Compound & Symmetry & Case & Method & Remark & Result & observed \\
\hline
A15 niobium-tin & - & [001] axis strained uniaxially by +0.8% & DFT (PBEsol) & - & volume 18 Å³ per atom & unstrained Nb3Sn (Pm-3n): volume = 18.33 Å³/atom (diffraction) \\
MnSnF6 & R-3 & - & HSE06 hybrid DFT & not the ground state & largest spin moment on one atom 4.657 μB & - \\
LaRh2B2C & I4/mmm & on the lattice of LaRh2B2N & r2SCAN+D3(BJ)-ATM & - & density of states within about 0.2 eV of the Fermi level 0.333 states/eV per atom & - \\
InAl$_2$Sb$_3$ & Pmn2$_1$ & - & r2SCAN+D3(BJ) & doubtful: it includes the strain energy of another functional's geometry & energy of formation -0.2 eV per atom & - \\
MoRuAg & I4mm & - & optB88-vdW & - & density of states within about 0.2 eV of the Fermi level 0.791 states/eV per atom; mean Fermi velocity 3.889 10⁵ m/s & - \\
BeCdSn$_2$SbAs$_3$ & Cm & (001) plane strained biaxially by -1.2% & r2SCAN meta-GGA & - & lattice constant a 8.406 Å; lattice constant b 8.414 Å; lattice constant c 7.232 Å; density 5.589 g/cm³; mean distance to the nearest neighbour 2.420 Å; shortest distance from Sb to its first shell of neighbours 2.442 Å & - \\
InAlPSb & Pmc21 & - & DFT-LDA & - & volume 26 Å³ per atom & - \\
Zr$_6$CO$_5$ & P4/mmm & - & r2SCAN meta-GGA & - & density of states within about 0.4 eV of the Fermi level 0.302 states/eV per atom & - \\
SrCuF$_4$ & I4/mcm & - & HSE06 hybrid DFT & - & calculated band gap 5.3 eV & - \\
Rb$_2$BeCdAs$_2$ & P$\bar{4}$m2 & - & PET-MAD-S 1.6 (machine-learned potential) & - & energy of formation -0.4 eV per atom & - \\
HfScCoNi & Amm2 & - & r2SCAN meta-GGA & - & density 8.970 g/cm³; mean distance to the nearest neighbour 2.593 Å; lattice constant a 4.247 Å; lattice constant b 3.188 Å; lattice constant c 9.328 Å; mean distance from the Sc site to its 7 nearest neighbours 2.665 Å & - \\
Sr2Fe2OSe2F2 & I4/mmm & at 12 GPa & OFR2 & - & calculated band gap 0.0 eV & - \\
Mg$_2$Cd$_2$S$_3$Se & P3m1 & - & r2SCAN meta-GGA & - & lattice constant a 4.134 Å; lattice constant c 13.44 Å; density 3.744 g/cm³; mean distance to the nearest neighbour 2.504 Å & - \\
MgZnO2 & C2/m & -3% uniaxial strain along [010], other dimensions held & AM05+U & - & calculated smallest direct gap 3.326 eV & MgZnO2 (alloy, P63mc): band gap = 4.5 eV (film) \\
Zr2CSb & R-3m & - & r2SCAN meta-GGA & - & resistivity times mean free path, ρλ (in the basal plane) 9.538 10⁻¹⁶ Ω m²; resistivity times mean free path, ρλ (along c) 27.29 10⁻¹⁶ Ω m² & - \\
Ba$_2$V$_2$Se$_2$OF$_2$ & I4/mmm & - & AM05 & not the ground state & net moment 0.3 μB per atom & - \\
Rb4RhO4 & C2/m & - & SCAN+rVV10 & - & largest spin moment on one atom 1.620 μB & - \\
YSi (yttrium monosilicide) & Cmcm & constrained to the LuSi lattice & PET-MAD-S 1.6 (machine-learned potential) & without LO-TO splitting & top optical phonon 375 cm⁻¹ & - \\
KAgCu$_2$Br$_4$ & I222 & - & GW (G0W0@r2SCAN) & - & calculated band gap 3.2 eV & - \\
Ba2La2InGa3Al4 & I4mm & - & SG4 & - & volume 26 Å³ per atom & - \\
AlP & P42/mnm & -1.5% uniaxial strain along [001] & HSE06 hybrid DFT & - & calculated smallest direct gap 2.854 eV & unstrained AlP (phase not stated): smallest direct gap = 3.62 eV (77 K) \\
HfPt2B2 & I4/mmm & - & WC & - & density of states within about 0.2 eV of the Fermi level 0.327 states/eV per atom & - \\
Rh$_3$CoGa$_2$ & P$\bar{3}$m1 & - & r2SCAN meta-GGA & - & net moment 0.4 μB per atom & - \\
Pt2CuIn & Fm-3m & - & BEEF-vdW & without LO-TO splitting & top optical phonon 167 cm⁻¹ & - \\